Calculated properties

Task: estimate the r2SCAN result for trigonal TiPdTe4 (#164).
Answer: formation energy -0.6 eV/atom

Task: estimate the PBEsol result for BaCdOPo (P63mc).
Answer: lowest optical phonon at the zone centre (negative if imaginary) 29.29 cm⁻¹

Q: What does r2SCAN give for tetragonal BaCo2Si2 (#139)?
A: The lowest optical phonon at the zone centre (negative if imaginary) is 112.7 cm⁻¹.

Experiment gives PbBi2S4 (Pnma) a volume of 24.86 Å³/atom (diffraction).
Task: estimate the r2SCAN+rVV10 result for rhombohedral PbBi2S4 (#166).
Answer: volume 26 Å³/atom

Task: estimate the MACE-MPA-0+D3(BJ) (machine-learned potential) result for Sc2SiGeSe6 (R3) (-1.5% biaxial strain in the (0001) plane).
Answer: lowest optical phonon at the zone centre (negative if imaginary) 73.25 cm⁻¹

Task: estimate the HSE06 result for monoclinic Zr2RhGe (#11).
Answer: calculated band gap 0.0 eV

Task: estimate the HLE17 result for SrAl2SnO6 (R-3).
Answer: mean electron effective mass 0.52 m_e

Task: estimate the r2SCAN result for rhombohedral Mg5S3SeTe (#160).
Answer: formation energy -1.5 eV/atom

Q: What does vdW-DF3-opt2 give for RbLiAg2Te2 (P-3m1)?
A: The lowest optical phonon at the zone centre (negative if imaginary) is 19.18 cm⁻¹.

Task: estimate the r2SCAN result for tetragonal YZr2Al (#123) (fixed ScZr2Al cell).
Answer: lowest optical phonon at the zone centre (negative if imaginary) 158.5 cm⁻¹

Task: estimate the HSE06 result for LaAs2O4Br (P4/mmm).
Answer: volume 15 Å³/atom

Q: What does PBEsol give for monoclinic RbKSb2S4 (#5) (-0.8% (001) biaxial strain)?
A: The volume is 30 Å³/atom.

Task: estimate the r2SCAN result for Si3Ni2 (I4/mmm).
Answer: lowest optical phonon at the zone centre (negative if imaginary) 144.4 cm⁻¹

Task: estimate the HSE06 result for tetragonal InGa2P2As (#119) (+2.4% (001) biaxial strain).
Answer: calculated smallest direct gap 1.329 eV

Task: estimate the r2SCAN+D3(BJ)-ATM result for SnHfSi2O7 (C2).
Answer: mean electronic relative permittivity 3.830 and long-wavelength refractive index (mean over directions) 1.957

Q: What does rSCAN give for tetragonal Mg3Ti4Al (#123)?
A: The volume is 18 Å³/atom.

Task: estimate the r2SCAN result for cubic Cs3KH4 (#221).
Answer: volume 31 Å³/atom

Measurements on MgZn2O3 (alloy, P63mc) find a band gap of 3.99 eV (film, optical transmission).
Task: estimate the HSE06 result for tetragonal MgZn2O3 (#119) (+2% (001) biaxial strain).
Answer: calculated band gap 3.1 eV

Task: estimate the HSE06 result for tetragonal Ta2Co (#140).
Answer: density of states within about 0.2 eV of the Fermi level 0.675 states/eV per atom

Task: estimate the r2SCAN+D3(BJ) result for trigonal Sc3In2GaN6 (#156).
Answer: calculated smallest direct gap 1.642 eV

Q: What does PBEsol+D3(BJ) give for tetragonal Mg5STe4 (#82)?
A: The formation energy is -0.9 eV/atom.

Q: What does LDA give for cubic Cs2NaRhF6 (#225) (+1.5% (001) biaxial strain)?
A: The energy relative to the unstrained cell is 1.926 meV/atom and the mean in-plane stress, positive in tension is 1.357 GPa.

Q: What does PBEsol give for ZrSi2 (Cmcm) (-1.5% uniaxial strain along [100]) (remark: without LO-TO splitting)?
A: The highest zone-center phonon frequency is 452 cm-1.

Q: What does LDA (VWN) give for monoclinic LaLuY2O6 (#6)?
A: The calculated band gap is 3.8 eV.

Q: What does PBEsol give for tetragonal CuCd2InS4 (#121)?
A: The elastic constant C33 is 87.58 GPa, the elastic constant C44 is 31.26 GPa, the Poisson's ratio (Hill average) is 0.356, the longitudinal speed of sound in a polycrystal is 4.462 km/s, the transverse speed of sound in a polycrystal is 2.108 km/s and the elastic Debye temperature is 249.6 K.

Q: What does MACE-MPA-0 (machine-learned potential) give for rhombohedral CoNi3 (#166) (+2.4% biaxial strain in (0001), no Poisson relaxation)?
A: The energy relative to the unstrained cell is 18.43 meV/atom and the mean in-plane stress, positive in tension is 10.47 GPa.

Q: What does r2SCAN give for tetragonal Au2In2BiSb (#115) (+3% (001) biaxial strain)?
A: The lowest optical phonon at the zone centre (negative if imaginary) is 35.74 cm⁻¹.

Task: estimate the SevenNet-0 (machine-learned potential) result for NbMoVCrC2 (P4mm).
Answer: highest zone-centre vibration of the computed cell 783.8 cm⁻¹ and energy of mixing from NbMoCr2C2 and NbMoV2C2 in the P4mm structure -7.854 meV/atom

Q: What does HSE06 give for trigonal InGa2AlAs4 (#156)?
A: The calculated smallest direct gap is 1.066 eV.

Task: estimate the SevenNet-l3i5 (machine-learned potential) result for rhombohedral Li3AgCl4 (#160) (+2% biaxial strain in (0001), no Poisson relaxation).
Answer: energy relative to the unstrained cell 2.700 meV/atom and mean in-plane stress, positive in tension 0.929 GPa

Task: estimate the HSE06 result for orthorhombic Al2TaAsO8 (#65).
Answer: volume 10 Å³/atom

Q: What does r2SCAN give for trigonal Cs2Sn2PSb (#156)?
A: The hole mass (harmonic mean over directions) is 0.414 m_e.